Calculated properties

crystal; symmetry; functional; result; experiment
orthorhombic IrVTe4; Pmn2_1, no. 31; r²SCAN+rVV10; heat of formation -0.40 eV/atom; -
B2 CaHg; -; r²SCAN; Ca–Hg nearest-neighbor distance 3.25 Å; -
DyNiSi2; Cmcm; r²SCAN; DOS at the Fermi level 0.34 per eV per atom; -
CuPdTe4; P2/m; r²SCAN+rVV10; heat of formation -0.12 eV/atom; -
trigonal Cs2PbMnBr6; P-3m1, no. 164; r²SCAN+U+rVV10; energy offset ΔE to the next same-spin valence band 0.01 eV; -
tetragonal PtGaO4; I4_1md, no. 109; r²SCAN; "ρ × λ (worst axis) 187 ×10⁻¹⁶ Ω m²; current spin polarisation P -100 %"; -
hexagonal ScZrCSe; P-6m2, no. 187; r²SCAN; occupied Se 4p band centre relative to EF -4.17 eV; -
tetragonal ThPb; I4_1/amd, no. 141; r²SCAN; V/N 30.8 A^3/atom; volume 29.15 Å³/atom (diffraction)